| compound | symmetry | system | expt. | functional | result |
|---|---|---|---|---|---|
| MnPd5As | No. 123 | - | - | MS-B86bl | DOS within ~0.4 eV of E_F 0.352 states/eV per atom; near-E_F spin polarization 27.52 %; largest local magnetic moment (spin contribution) 4.173 Bohr magnetons |
| NbMo6 | No. 148 | - | - | r2SCAN | DOS within ~0.4 eV of E_F 0.526 states/eV per atom |
| InGa2N2As | No. 156 | - | - | HSE12s | computed ε(lowest unoccupied) − ε(highest occupied) 0.024 eV |
| YTaN2 | No. 166 | - | - | r2SCAN+SOC | DOS within ~0.2 eV of E_F 0.320 states/eV per atom; Fermi-surface average of v_F 6.192 10⁵ m/s |
| MgRh2Ga4 | P42/mnm | neutral Mg-on-Rh antisite, 28-atom cell | - | r2SCAN | DOS within ~0.4 eV of E_F 0.330 states/eV per atom |
| Zr2B | No. 160 | neutral Zr vacancy defect (site 2 of 4), 24-atom cell, Zr-rich | - | PBEsol | energy of formation 4.1 eV |
| WNiSi | - | (001)-oriented slab, about 10 Å thick (on the ordered crystal's own axes), with Co for the outermost W | - | PBEsol | magnetic moment per atom 0.1 μB per atom |
| Rb4KF5(1 1 0) surface | No. 87 | 12.4 Å film | - | PBEsol | ionization energy 5.5 eV |
| HgZn2S3 | Cmc21 | (010) surface, 10.2 Å film | - | r2SCAN | ionization energy 5.9 eV |
| ZrAg5 | C2/m | - | - | HSE06 | computed band-gap energy 0.0 eV |
| YbBr2 | Pnnm | - | volume 33.46 Å³/atom (diffraction) | r2SCAN | V/N 32 Å³/atom |
| MgZn2O3 | No. 119 | neutral O vacancy defect (next to 2 Mg and 2 Zn), 30-atom cell | MgZn2O3 (alloy, P63mc): band gap 3.99 eV (film, optical transmission) | PBE0@PBE | computed widest band gap in the vicinity of the Fermi level 3.677 eV; computed ε(lowest unoccupied) − ε(highest occupied) 3.677 eV |
| Sc3Ga4Ge2(10-10) surface | No. 189 | 17.8 Å film | - | r2SCAN | DOS within ~0.2 eV of E_F 0.500 states/eV per atom |
| La2Au3AgAl4 | No. 115 | neutral Au on the Al site (site 2 of 3), 30-atom cell, from the pure elements | - | r2SCAN | energy of formation 0.9 eV |
| RbNaPtAs2 | No. 15 | - | - | r2SCAN | unit cell dimension a 6.628 angstrom; length of lattice vector b 12.63 angstrom; length of lattice vector c 6.186 angstrom |
| CaNiAl | - | (010)-oriented slab, about 8 Å thick (on the ordered crystal's own axes) | - | r2SCAN | DOS within ~0.2 eV of E_F 0.429 states/eV per atom |